DFT-LDA run on orthorhombic CSn₂ in Imma, No. 74 finished: energy of formation = 0.7 eV per atom
GGA-PBE run on GeBiSbTe₄, freestanding sheet finished: calculated band gap = 0.4 eV
GGA-PBEsol run on orthorhombic Ag₃Hg₃Sn₂ in Pmm2, No. 25 finished: energy of formation = 0.0 eV per atom
GGA-PBEsol run on monoclinic BST50 in Cm, No. 8, (010) biaxial strain, ε = -0.8% finished: calculated smallest direct gap = 2.232 eV [experiment: BaSrTi2O6 (alloy, Pm-3m): smallest direct gap = 3.96 eV (film, optical transmittance)]
GGA-PBEsol run on cubic InCoF₄ in P4̄3m, No. 215 (remark: doubtful) finished: density of states within about 0.2 eV of the Fermi level = 0.505 states/eV per atom, spin polarisation near the Fermi level = -72.91 %
GGA-PBE run on rhombohedral ScTiO₃ in R3̄c, No. 167, in the ScYO₃ lattice finished: mean distance to the nearest neighbour = 2.108 Å, mean distance from the Ti site to its 6 nearest neighbours = 2.225 Å
SevenNet-l3i5 (machine-learned potential) run on wurtzite CdS in P63mc finished: lowest optical phonon at the zone centre (negative if imaginary) = 40.47 cm⁻¹
r²SCAN run on LiZr2S4 in C2/m, -3.6% biaxial strain in the (100) plane finished: lattice constant a = 14.15 Å, lattice constant b = 3.492 Å, lattice constant c = 6.062 Å, density = 3.889 g/cm³, mean distance to the nearest neighbour = 2.544 Å, shortest distance from S to its first shell of neighbours = 2.532 Å
WC+SOC run on monoclinic Ta₄Ge₃ in C2/m, No. 12 finished: density of states within about 0.2 eV of the Fermi level = 0.648 states/eV per atom
GGA-PBE run on monoclinic SiWO₅ in Pm, No. 6, (001) biaxial strain, ε = +1.5% (remark: doubtful) finished: hole mass (harmonic mean over directions) = 3.733 m_e
PBE+U run on orthorhombic Eu₂Ir₃Pb₅ in Cmc2₁, No. 36 finished: volume = 25 Å³ per atom
WC run on cubic NbCo₂Ge in Fm3̄m, No. 225, pressure: 8 GPa finished: density of states within about 0.2 eV of the Fermi level = 1.147 states/eV per atom, mean Fermi velocity = 1.698 10⁵ m/s, spin polarisation near the Fermi level = -62.20 %, largest spin moment on one atom = 0.772 μB
r²SCAN run on CdZn3SO3 in Pm finished: volume = 15 Å³ per atom
SevenNet-l3i5 (machine-learned potential) run on Pd3Ni3GeSi2 in P-6, +0.5% biaxial strain in the (0001) plane finished: volume = 13 Å³ per atom
DFT-LDA run on trigonal InScNAs in P3m1, No. 156, in the InGaNAs lattice finished: density of states within about 0.2 eV of the Fermi level = 0.465 states/eV per atom
GGA-PBEsol run on Co2ZrSi2 in I4/mmm, +3% biaxial strain in the (001) plane, other dimensions held finished: mean distance to the nearest neighbour = 2.394 Å, shortest distance from Co to its first shell of neighbours = 2.256 Å, longest distance from Co to its first shell of neighbours = 2.256 Å
rigid-ion Morse (force field) run on monoclinic GeTi₂O₆ in C2, No. 5 (remark: doubtful; without LO-TO splitting) finished: top optical phonon = 1006 cm⁻¹
GGA-PBE run on rhombohedral tetracesium lead hexabromide finished: density = 4.047 g/cm³, mean distance to the nearest neighbour = 3.308 Å, lattice constant a = 14.05 Å, lattice constant c = 17.54 Å, mean distance from the Br site to its first shell of neighbours = 3.069 Å [experiment: a = 13.719, c = 17.308 Å (trigonal zero-dimensional halide, powder, 298 K, hexagonal setting, synchrotron XRD)]
rSCAN run on tetragonal TiSi₃O₈ in P4̄m2, No. 115 (remark: doubtful) finished: hole mass (harmonic mean over directions) = 1.547 m_e
GFN1-xTB (tight binding) run on rutile (titanium dioxide), (001) biaxial strain, ε = -1% finished: lowest optical phonon at the zone centre (negative if imaginary) = -178.7 cm⁻¹
GGA-PBE run on rhombohedral Li₄In₃GaSe₈ in R3m, No. 160 finished: energy of formation = -0.8 eV per atom
HSE run on WZ indium phosphide finished: calculated smallest direct gap = 1.540 eV [experiment: InP (P63mc): band gap = 1.42 eV (nanostructure, 300 K, photoluminescence)]
PET-MAD-S 1.6 (machine-learned potential) run on fluorite-type nickel disilicide (remark: without LO-TO splitting) finished: top optical phonon = 329 cm⁻¹
r²SCAN run on tetragonal AgTa₂Sb₃ in P4̄m2, No. 115 finished: volume = 21 Å³ per atom
SCAN run on orthorhombic hafnium titanate in Pmn2₁, No. 31, pressure: 20 GPa finished: mean electron mass = 1.37 electron masses
GGA-PBE run on orthorhombic Y₂GaIn₂As in Amm2, No. 38, pressure: 1.5 GPa finished: volume = 23 Å³ per atom
revPBE run on CaSi in F-43m (remark: doubtful: it includes the strain energy of another functional's geometry) finished: energy of formation = 0.8 eV per atom [experiment: CaSi (Cmcm): formation enthalpy = -99.21 kJ/mol (powder, 298 K, Knudsen effusion mass spectrometry and microbalance)]
SCAN run on rock-salt RbCl in Fm-3m, at 1.5 GPa finished: volume = 33 Å³ per atom [experiment: RbCl (Fm-3m) at ambient pressure: volume = 35.60 Å³/atom (diffraction)]
GGA-PBEsol run on orthorhombic TiW₄ in Fmmm, No. 69, (001) biaxial strain, ε = +1.6% finished: longest distance from W to its first shell of neighbours = 2.780 Å, strain normal to the (001) plane = -1.395 %
GGA-PBE run on 2H-barium manganite in P6₃/mmc, No. 194 (remark: not the ground state) finished: calculated band gap = 0.3 eV
GGA-PBE run on β-Si3N4 in P63/m, started as P63 finished: volume = 11 Å³ per atom [experiment: volume = 10.39 Å³/atom (150 K, diffraction)]
SevenNet-0 (machine-learned potential) run on tetragonal Ba₂ZrTiO₆ in P4mm, No. 99 finished: energy relative to the Fm-3m structure = -2.94 meV/atom